Benchmark for Sn(NH2)2F2 (C2/m)

Volume
- experiment: 9.46 Å³/atom (293 K, diffraction)
- calculated, LDA: 8.693 Å³/atom
- calculated, rev-vdW-DF2: 9.468 Å³/atom
- calculated, r2SCAN+rVV10: 9.19 Å³/atom
- calculated, rVV10: 9.577 Å³/atom
- calculated, HSE06+D3: 9.26 Å³/atom
- calculated, SevenNet-l3i5+D3(BJ) (machine-learned potential): 9.501 Å³/atom
- calculated, MACE-MPA-0+D3(BJ) (machine-learned potential): 9.638 Å³/atom
- calculated, r2SCAN+D3(BJ): 9.151 Å³/atom
- calculated, HSE06+D3(BJ): 9.265 Å³/atom